Computed values

When MoCr5AlGa (Pmm2) (1 + 1 superlattice) is calculated with TM (remark: doubtful: the cell isn't fully relaxed), the mean atomic volume is 12.3 Å³ per atom.

In experiments on Hf2Ga (I4/mcm), the volume is 19.74 Å³/atom (diffraction). When the Hf-Ga compound Hf2Ga (I4/mcm) is calculated with r²SCAN, the mean atomic volume is 19.5 Å³ per atom.

When ZrTiSe2S2 (Cm) (1 + 1 superlattice) is calculated with LDA, the mean atomic volume is 20.6 Å³ per atom.

We ran PET-OMat-S (machine-learned potential) on the cesium rhodium sulfide CsRhS2 (R-3m) and found that its mean atomic volume is 22.8 Å³ per atom.

When IrGe (Pnma) is measured, the volume is 15.37 Å³/atom (diffraction). When the iridium germanide IrGe (Pnma) is calculated with PET-OMat-S (machine-learned potential), the mean atomic volume is 16.0 Å³ per atom.

When the cesium gold selenide CsAuSe2 (P4/mbm) is calculated with HSE, the mean atomic volume is 33.5 Å³ per atom.

When MnIr3 (P63/mmc) is calculated with PET-OMat-S (machine-learned potential) (remark: not the ground state), the mean atomic volume is 13.8 Å³ per atom.

When Ag2SiSTe2 (Cmc21) is calculated with GGA-PBEsol, the mean atomic volume is 25.9 Å³ per atom.

We ran HSE on Ca2Sn4Se3S3 (P2/m) (1 + 1 superlattice) and found that its mean atomic volume is 25.9 Å³ per atom.

When the strontium copper germanide SrCuGe2 (Cmcm) is calculated with GGA-PBEsol, the mean atomic volume is 20.2 Å³ per atom.

We ran GGA-PBEsol on Tl2Al2P2SbAs (Pm) (2 + 2 superlattice) and found that its mean atomic volume is 26.4 Å³ per atom.

When the Sc-Au-Tl-Cd compound Sc4Au2TlCd (P4/mmm) (1 + 1 superlattice) is calculated with GGA-PBEsol, the mean atomic volume is 20.4 Å³ per atom.